r²SCAN predicts that Ir4La8Sr (C2/m, monoclinic) has an enthalpy of formation of -0.63 eV per atom.
r²SCAN gives AcGaN (R-3m) an enthalpy of formation of -1.05 eV per atom.
r2SCAN+rVV10 predicts that Pd3Se4 (Fd-3m, cubic) has an enthalpy of formation of -0.32 eV per atom.
r²SCAN gives Y3O4Br (Cmcm, orthorhombic) an enthalpy of formation of -3.63 eV per atom.
r²SCAN predicts that BaLiSb (P4/nmm, tetragonal) has an enthalpy of formation of -1.15 eV per atom.
r2SCAN+rVV10 predicts that Zn5SeS4 (I-4, tetragonal) has an enthalpy of formation of -0.94 eV per atom.
HSE06 predicts that K3GaS3 (P21/c) has an enthalpy of formation of -1.24 eV per atom.
r²SCAN gives Zn2AsN3 (Cmc21) an enthalpy of formation of -0.10 eV per atom.
r²SCAN gives PtSc2 (Pnma, orthorhombic) an enthalpy of formation of -1.05 eV per atom.
r²SCAN gives Nb2ThN4 (Cmcm, orthorhombic) an enthalpy of formation of -1.45 eV per atom.
Experiment gives HfRh (Pm-3m) a formation enthalpy of -192 kJ/mol (give or take 0.023). r2SCAN+rVV10 predicts that HfRh (Pm-3m) has an enthalpy of formation of -0.87 eV per atom.
HSEsol gives In8Ag8OTe7Se8 (C2, monoclinic) an enthalpy of formation of -0.45 eV per atom.
r2SCAN+rVV10 predicts that ThNI (P4/nmm, tetragonal) has an enthalpy of formation of -2.06 eV per atom.
r²SCAN predicts that SnCdCu2Se2S2 (C2, monoclinic) has an enthalpy of formation of -0.49 eV per atom.
r²SCAN predicts that In4SiS4 (Pa-3) has an enthalpy of formation of -0.61 eV per atom.
r²SCAN gives Ga4Sc3 (Cmcm, orthorhombic) (NM calculation) an enthalpy of formation of -0.61 eV per atom.
r²SCAN gives Sn15La4SrC (P4/mmm, tetragonal) (NM calculation) an enthalpy of formation of -0.38 eV per atom.
r²SCAN predicts that Ca3Ga3Al2 (Cmcm) has an enthalpy of formation of -0.51 eV per atom.
r²SCAN predicts that Ca5B3O9F (Cm, monoclinic) has an enthalpy of formation of -3.23 eV per atom.
r2SCAN+U predicts that W3MnLi4O12 (P1, triclinic) has an enthalpy of formation of -2.31 eV per atom.
HSE06 gives AgNa3O2 (Ibam, orthorhombic) an enthalpy of formation of -1.01 eV per atom.
r²SCAN predicts that NdCo12B6 (R-3m) has an enthalpy of formation of -0.24 eV per atom.
r2SCAN+U predicts that NiLiBO3 (C2/c, monoclinic) has an enthalpy of formation of -2.11 eV per atom.
r²SCAN gives NiIrSi (Pnma) an enthalpy of formation of -0.55 eV per atom.